Computed values

| Crystal | Symmetry | System | Method | Remark | Result | measured |
|---|---|---|---|---|---|---|
| Ti(0001) with one Ti atom 4.5 Å below the surface replaced by I | - | - | RPBE on rescaled rev-vdW-DF2 geometries | the same calculation in rev-vdW-DF2 missed its lab check on pure metals; magnetic, but relaxed without spin | I_Ti defect formation energy with chemical potentials fixed by gas-phase HI minus ½ H$_2$ for I and the elemental solid for Ti 1.08 eV | - |
| Si-substituted anatase TiO$_2$ (1 Si on Ti sites per 8 formula units) | - | film with -2% equibiaxial strain in the (001) plane, P$\bar{4}$2m symmetry, ideal anatase axes ordered a ≤ b, monodomain, cell fully clamped, 0 K | r2SCAN+rVV10 with PBEsol's Born charges and ε∞ | this method missed its lab check; its symmetry isn't settled | out-of-plane dielectric constant between fields of ±1 MV/cm 26.3; change in out-of-plane polarization from 0 to 1 MV/cm 2.24 μC/cm2; energy-storage density W at 1 MV/cm normal to the film 0.95 J/cm³ | - |
| gaseous GeCl3Br⁻ | - | doublet, anion of: bromotrichlorogermane | ωB97X-D3(BJ) | - | maximum Cl-Ge-Cl angle 101 deg | - |
| 5-fold site on the GaF$_3$(01$\bar{1}$2) surface | - | reaction Ga* + 3 F* + 2 HCOOH(g) → Ga vacancy + GaF(HCOO)2(g) + 2 HF(g) at a top Ga atom (originally bonded to 5 F), cell area 2.01 nm² | rev-vdW-DF2//r2SCAN+rVV10 | r2SCAN+rVV10 missed its lab check on which materials etch | overall reaction energy, normalised to the number of atoms removed 3.26 eV | - |
| InGaZnO$_4$ quenched into the amorphous state at 3 K ps⁻¹ | - | H atom (neighbours In at 1.81 Å (which has 5 O), Zn at 1.81 Å (4 O); nearest O at 2.63 and 2.86 Å) at an O vacancy holding one H (charge 0; as H on metal; the missing O was bonded to 1 In, 1 Ga and 1 Zn; nearest metals Zn at 1.7 Å, In at 2.0 Å, Ga at 2.4 Å, Ga at 3.4 Å and Ga at 3.6 Å) | LAK on r2SCAN geometries | not checked against measurements; a learned potential made the glass; this form is never the stable one in HSE06 | A$_{iso}$(¹H) 5.9 MHz; ¹H A-tensor principal value (smallest by absolute value) 4.8 MHz; ¹H hyperfine coupling tensor principal component (intermediate in magnitude) 5.3 MHz; largest-magnitude principal value of the ¹H hyperfine tensor 7.5 MHz | - |
| monoclinic hafnium oxide | - | O$_{i}$-H$_{i}$, charge 0, spin 1/2, about C1 symmetry, nucleus: O with 1 O at 2.02 Å, 3 Hf at 2.18 to 2.19 Å and 1 H at 2.28 Å, with the most spin | DFT-HSE06 | this charge is never the stable one | spin-up minus spin-down p occupation in the atom's PAW sphere 0.587 electrons | - |
| α-B | R-3m | - | rev-vdW-DF2 | - | average volume per atom 7.2 Å3/atom | volume = 7.32 Å³/atom (diffraction) |
| the gas-phase reaction TeCl2 + H2O → TeCl(OH) + HCl | - | - | transition-state theory on CCSD(T)//PBE0-D3(BJ) | not checked against measurements; the barrier from the reactants' complex may be much higher | decadic logarithm of the rate per molecule (s⁻¹) at T = 200 °C with 100 Pa of the co-reactant -4.0; decadic logarithm of the rate per molecule (s⁻¹) at T = 300 °C with 100 Pa of the co-reactant -2.8; decadic logarithm of the rate per molecule (s⁻¹) at T = 400 °C with 100 Pa of the co-reactant -2.0 | - |
| V_O near the interface of amorphous HfO$_2$ deposited on monolayer WSe$_2$ | - | molecular O$_2$ reference state, Fermi level at E$_v$ of the WSe$_2$ monolayer, site bonded to 4 Hf lying 3.5 Å into amorphous HfO$_2$ from interface 2 | HISS | one site in one model; not converged with the cell's size; not checked against measurements | formation energy for a defect charge of +1 4.52 eV | - |
| monolayer MoS$_2$ with 11.5 × 10¹⁴ cm⁻² of its sulfur atoms replaced by oxygen | - | removal of one surface atom as MoO3(g), cell area 1.40 nm² | r2SCAN+rVV10 | not checked against measurements; an upper bound | E$_{rem}$, lowest value among the sites found, any ligands sourced from the surface 10.60 eV | - |
| TiN (titanium nitride) | Fm$\bar{3}$m, #225 | interstitial H (H$_{i}$) diffusion, 1 × 10⁵ Pa H$_2$, excl. tunneling, ideal dilute solution assumed with no compound forming | r2SCAN+rVV10 + harmonic transition-state theory on rescaled r2SCAN geometries and vibrations | not checked against measurements | common logarithm of the permeability coefficient in atoms per metre per second at 100 °C -19.6; common logarithm of the permeability coefficient in atoms per metre per second at 400 °C -2.3; common logarithm of the permeability coefficient in atoms per metre per second at 800 °C 5.7 | - |
| SiO$_2$ on a Si(111) substrate | - | Si dangling bond (backed by three Si, a centre of the Pb family) near the interface, Si side, 0.9 Å from interface 2, Fermi level at the top of the Si valence band, w.r.t. H$_2$ molecules | HISS | one site in one model; not checked against measurements | defect formation energy with the hydrogen-passivated site as the starting structure, charge +1 1.06 eV; defect formation energy with the hydrogen-passivated site as the starting structure, charge 0 1.25 eV; defect formation energy with the hydrogen-passivated site as the starting structure, charge -1 2.52 eV | - |
| monoclinic HfO$_2$ (P21/c) alloyed with Zr at 25% of the metal sites | - | cell and ions relaxed to zero stress, single Hf$_{24}$Zr$_8$O$_{64}$ SQS cell | DFT-r2SCAN | not checked against measurements | energy relative to the polar orthorhombic Pca2_1 phase -58.7 meV per formula unit | - |
| H-covered Si(001)-2×1, strained by +3.0% in its plane | - | reaction H* + H* → H2(g) (recombinative desorption; both atoms leave one Si atom) with both atoms from the first of two neighbouring top atoms that aren't dimerised (SiH-H and SiH-H), 2.51 nm² cell | rev-vdW-DF2//r2SCAN+rVV10 | r2SCAN+rVV10 missed its lab check on barriers; includes a rearrangement after desorption; the saddle may be that of another motion | overall barrier height, largest energy difference between any state and a later, higher one, counting desorption 1.87 eV | - |
| gas-phase reaction AsH2(tBu) + HF → AsH(tBu)F + H2 | - | - | ωB97M-V//PBE0-D3(BJ) | not checked against measurements; the barrier from the reactants' complex may be much higher | enthalpy of activation at 298 K (one step, relative to separated reactants) 198.1 kJ mol⁻¹; single-step Gibbs energy of the transition state relative to separated reactants at 298 K and 1 bar 238 kJ mol⁻¹; single-step Gibbs energy of the transition state relative to separated reactants at 500 K and 1 bar 266 kJ mol⁻¹; single-step Gibbs energy of the transition state relative to separated reactants at 700 K and 1 bar 294 kJ mol⁻¹ | - |
| the gas-phase reaction Cu(OiPr) → CuH + Me2CO | - | - | r2SCAN-D4//PBE0-D3(BJ) | not checked against measurements | enthalpy of activation at 298 K (one step) 95.6 kJ mol⁻¹ | - |
| reaction Ti(C6H6)2(g) + 6 AlH(CH3)2(g) → TiAl(s) + 5 Al(CH3)3(g) + 3/2 C6H6(g) | - | - | rev-vdW-DF2 | this method missed its lab check, putting depositions too far uphill | reaction energy (electronic) -4.59 eV; reaction free energy ΔG(T = 200 °C, p$_i$ = 1 bar for each gas) -3.63 eV; reaction free energy ΔG(T = 300 °C, p$_i$ = 1 bar for each gas) -3.56 eV; reaction free energy ΔG(T = 400 °C, p$_i$ = 1 bar for each gas) -3.47 eV | - |
| methylated amorphous SiO$_2$ with 2.8 × 10¹⁴ Si-CH$_3$/cm² and 1.4 × 10¹⁴ OH/cm² (SiOCH model) | - | reaction Ru(tmm)(CO)3 → Ru(tmm)(CO)2* + CO (Ru(tmm)(CO)3 = tricarbonyl(trimethylenemethane)ruthenium) at a full inhibitor layer of acetic acid (bound by AcOH + OH* → C2H3O2* + H2O; 0.7 per nm²), supercell area of 1.45 nm² | HSE06-D3(BJ)//r2SCAN+rVV10 | not checked against measurements; one patch of a glass that a learned potential made; the slab may have a lower form | E(adsorbed products) − E(separated reactants) 0.85 eV; net reaction energy with reactants and products at infinite separation 1.02 eV | - |
| reaction Nb(OH)$_2$(g) + e⁻ → Nb(OH)(g) + OH⁻(g) | - | - | PBE0-D3(BJ)//ωB97X-D3(BJ) | not checked against measurements | thermodynamic energy threshold E$_{thr}$ at 0 K 3.79 eV | - |
| 4H-silicon carbide | - | H$_{i}$-O$_{C}$, 4H polytype, charge +1, C1 symmetry, local vibrational mode: the 2nd highest of 4, a bend or wag of H across its bonds to Si and Si | HSE06 at r2SCAN's lattice | the structure may be metastable in r2SCAN | harmonic vibrational frequency 1044 cm-1 | - |
| O vacancy filled by one H in amorphous In-Ga-Zn oxide, In:Ga:Zn atomic ratio 3:2:1 | - | n = 23 electron-trap sites, E$_F$ = E$_{CBM}$ | DFT-HSE06 | a learned potential made the glass; not checked against measurements | sites stable in the +1 charge state, as a share of all sites 100 % | - |
| amorphous-phase In$_2$O$_3$ | - | In atom (neighbours O at 2.08, 2.12, 2.14, 2.20, 2.30 and 2.35 Å; nearest metal In at 3.04 Å; 4.64 Å from the defect) at an O vacancy (charge +1; the missing O was bonded to 3 In; nearest metals In at 2.0 Å, In at 2.1 Å, In at 2.5 Å, In at 3.4 Å and In at 3.7 Å) | DFT-r2SCAN | a learned potential made the glass; this form is never the stable one in HSE06 | atomic s spin population ρ$_s$ in the PAW sphere 0.001 electrons; on-site p spin magnetisation within the PAW radius 0.000 electrons; d contribution to the atomic spin moment inside the PAW sphere 0.000 electrons | - |
| zincblende gallium phosphide | - | Ti$_{Ga}$ defect, ground-state configuration in each charge state | DFT-r2SCAN | not checked against measurements | triply degenerate eigenvalue of the elastic dipole tensor (q = +1, E$_F$ = E$_v$, > 0 for dilatation of the crystal) 3.3 eV | - |
| gaseous La(NH2)2⁻ | - | singlet, anion of: diamidolanthanum | ωB97M-V//ωB97X-D3(BJ) | - | electronic energy of the triplet state with respect to the singlet state 0.66 eV | - |
| clean CaO(100) | - | top Ca atom (originally bonded to 5 O) carrying 1 hfac (the surface has 1 H on its O atoms), cell area 1.37 nm² | r2SCAN+rVV10 | - | QTAIM charge of the Ca atom 1.56 e; combined Bader charge of the ligands -1.00 e; outward displacement of the Ca atom 0.09 angstrom; minimum Ca-surface bond length 2.30 angstrom; remaining back-bond count of the Ca atom to the surface 5 | - |
| SrRu4Sb12 | Im-3 | r2SCAN structure | r2SCAN+SOC + Boltzmann transport with a constant mean free path | the same calculation in r2SCAN missed its lab check; may not be converged | ordinary R$_H$ at 295 K (low-field limit, negative if electron-like) -0.660 ×10⁻¹⁰ m³/C | - |
| the gas-phase ion-pair formation e⁻ + CHFCl → CHCl⁺ + F⁻ + e⁻ | - | - | B2GP-PLYP-D3(BJ)//ωB97X-D3(BJ) | not checked against measurements | thermodynamic energy threshold E$_{thr}$ at 0 K 10.52 eV | - |
| reaction Ru(cymene)(chd)* → Ru(cymene)* + chd* on Ru(0001) precovered with 0.6 cymene per nm² | - | 1.59 nm² cell, chd: 1,3-cyclohexadiene, cymene: p-cymene | RPBE//rev-vdW-DF2 | the clean surface's value is doubtful; DFT didn't follow the whole path; the saddle is mainly another motion than the bond's breaking; it binds differently on the clean surface | ΔE$_a$,app (covered − clean), with gas-phase reference states 3.78 eV | - |
| polar orthorhombic (Pca21) Hf0.5Zr0.5O2 with In on 12.5% of the cation sites and Ta on 12.5% of the cation sites | - | stress-free, one quasi-random Hf12Zr12In4Ta4O64 cell, single domain, axis 1 the long one and 3 along the polarization as counted from fluorite | DFT (LDA) | not checked against measurements | C44 88 GPa; C55 88 GPa; C66 127 GPa | - |
| Pd(111) with one Pd atom 4.5 Å below the surface replaced by Si | - | - | rev-vdW-DF2 | - | z(Si) − z(top atoms of clean surface) -4.49 angstrom; Si off-centering distance 0.02 angstrom; distance from the silicon atom to its nearest palladium neighbor 2.65 angstrom; q$_{Bader}$(Si) 0.70 e; maximum host-atom displacement 0.09 angstrom | - |
| CCC_ad → C2_ad + C$_{ad}$ step on the Si-terminated PtSi(011) slab (bulk cell with b < a < c) | - | - | harmonic transition-state theory on rev-vdW-DF2 | this method missed its lab check on barriers; the barrier may be too low, as DFT didn't follow the whole path | base-10 logarithm of the per-site reverse rate constant in s⁻¹ at 300 °C and unit coverages 5.7 | - |
| gas-phase oxidative addition of SiH$_2$Cl$_2$ to Ru(CH$_2$CHCH$_2$)$_2$ to form RuH(CH$_2$CHCH$_2$)$_2$(SiHCl$_2$) | - | - | transition-state theory with Eckart tunneling on r2SCAN-D4//ωB97X-D3(BJ) | the same calculation in ωB97M-V missed its lab check on rates; in ωB97M-V at 300 °C it's limited by collisions, so only an upper bound; overstated, as the saddle lies below the reactants; may be far slower at low pressure | log10 k at 100 °C (high-pressure limit, k in cm³ molecule⁻¹ s⁻¹) -9.6; log10 k at 200 °C (high-pressure limit, k in cm³ molecule⁻¹ s⁻¹) -9.5; log10 k at 300 °C (high-pressure limit, k in cm³ molecule⁻¹ s⁻¹) -9.5; log10 k at 400 °C (high-pressure limit, k in cm³ molecule⁻¹ s⁻¹) -9.4 | - |